First-principles data

BiSbSeTe2 (R3m, rhombohedral), Sb(Se)^{0} defect, 35-atom cell by vdW-DF-cx => theoretical gap between filled and empty levels 0.000 eV
1T-hafnium diselenide, 2D sheet, 1 layer by LDA => theoretical band gap 0.34 eV; vs measured: bulk HfSe2 (P-3m1): band gap 1.31 eV (20 K, transmittance and thermoreflectance)
InGa2Sb3 (P3m1, trigonal) by PBEsol => lowest optical phonon at the zone centre (negative if imaginary) 32.48 cm⁻¹
MnTe (P63/mmc) by PBEsol (remark: not the ground state) => net moment 1.85 μB/atom
xenotime-type lutetium orthophosphate(110), 4.8 Å film by PBEsol => electron affinity 3.19 eV
GaAlN2 (Pmn21), P substituting for N (next to 3 Al and 1 Ga), 1 in 16 by LDA => theoretical widest gap near the Fermi level 2.560 eV, theoretical gap between filled and empty levels 2.560 eV
Ag (Fm-3m) by PBEsol => mean Fermi velocity 14.14 10⁵ m/s
phenacite-type germanium(IV) nitride(0001), 6.1 Å film by LDA => theoretical smallest direct gap 1.177 eV